trigonal V2TiSiC4 [P3m1] was studied in PET-OMAD-S (machine-learned potential), where its lowest optical phonon at the zone centre (negative if imaginary) equals 107.6 cm⁻¹.

Within PBEsol, monoclinic ordered Cs0.5K0.5AgO2 [C2] is found to have a lowest optical phonon at the zone centre (negative if imaginary) of 57.51 cm⁻¹, a mean electronic relative permittivity of 3.826 and a long-wavelength refractive index (mean over directions) of 1.956.

Within PBEsol, tetragonal YZnSn2 [P4/nmm] (-0.5% (001) biaxial strain) is found to have a lowest optical phonon at the zone centre (negative if imaginary) of 57.63 cm⁻¹.

Within r2SCAN, beta-Ga2Se3 [Cc] (+1.6% biaxial strain in the (001) plane) is found to have a lowest optical phonon at the zone centre (negative if imaginary) of 55.23 cm⁻¹, a mean electronic relative permittivity of 6.822 and a long-wavelength refractive index (mean over directions) of 2.612. As measured, unstrained Ga2Se3 (F-43m) has a refractive index of 2.7 (Wemple-DiDomenico fit to the index from reflectance below the gap). As measured, unstrained Ga2Se3 (phase not stated) has an electronic permittivity of 8.9.